When Al₂InN₄Y in P4̄2m is calculated with PBE, the lattice constant a is 4.718 Å, the lattice constant c is 4.900 Å, the density is 4.777 g/cm³, the mean distance to the nearest neighbour is 2.014 Å, the shortest distance from Al to its first shell of neighbours is 1.952 Å and the longest distance from Al to its first shell of neighbours is 1.952 Å. When w-BN in P63mc (-0.8% biaxial strain in the (10-10) plane) is calculated with PBEsol (remark: without LO-TO splitting), the highest zone-center phonon frequency is 1128 cm⁻¹. Experimentally, unstrained BN (hexagonal, AA' stacking, P63/mmc) has a highest zone-centre phonon of 1366 cm⁻¹ (Raman spectroscopy). We ran PET-OMAD-S (machine-learned potential) on Na2TeO3 in Pma2 (+1.5% uniaxial strain along [100]) and found that its volume is 16 Å³ per atom. When unstrained Na2TeO3 (P21/c) is measured, the volume is 14.67 Å³/atom (diffraction). When Co4GeSi3 in R3 (+2% uniaxial strain along [1-100], other dimensions held) is calculated with optB88-vdW, the calculated band gap is 0.0 eV. We ran PBE on Cu₂O₄Zn in I4₁/amd ((110) plane strained biaxially by +1%) and found that its energy relative to the unstrained cell is 0.146 meV/atom and its mean in-plane stress, positive in tension is 0.649 GPa. We ran GW (G0W0 from PBE) on InTaO4 in Cmmm (+2% biaxial strain in the (100) plane) and found that its calculated band gap is 3.7 eV. We ran PBE on Ga2PAs in R3m and found that its volume is 23 Å³ per atom. When CuFeMoZn in P4mm is calculated with PBEsol, the volume is 13 Å³ per atom. We ran PBEsol on 6R-CaSi2 in R-3m (started as R-3m (form 2)) and found that its formation energy is -0.4 eV per atom. Experimentally, it has a formation enthalpy of -113.4 kJ/mol (6-layer polytype, powder, 298 K, Knudsen effusion mass spectrometry and microbalance). We ran r2SCAN on Al₄Ga₃InN₈ in Cm and found that its lattice constant a is 21.38 Å, its lattice constant b is 3.184 Å, its lattice constant c is 5.541 Å, its density is 4.959 g/cm³, its mean distance to the nearest neighbour is 1.912 Å and its β of the conventional cell is 105.0 °. When BiIn in Immm is calculated with revPBE, the density of states within about 0.2 eV of the Fermi level is 0.437 states/eV per atom and the mean Fermi velocity is 11.60 10⁵ m/s. We ran PBEsol on tetragonal HfO₂ (external pressure of 4 GPa) and found that its lattice constant a is 3.535 Å, its lattice constant c is 5.086 Å, its density is 11.00 g/cm³, its mean distance to the nearest neighbour is 2.056 Å, its shortest distance from O to its first shell of neighbours is 2.056 Å and its longest distance from O to its first shell of neighbours is 2.056 Å. In experiments on HfO2 (phase not stated) at ambient pressure, the density is 10.108 g/cm³ (X-ray diffraction).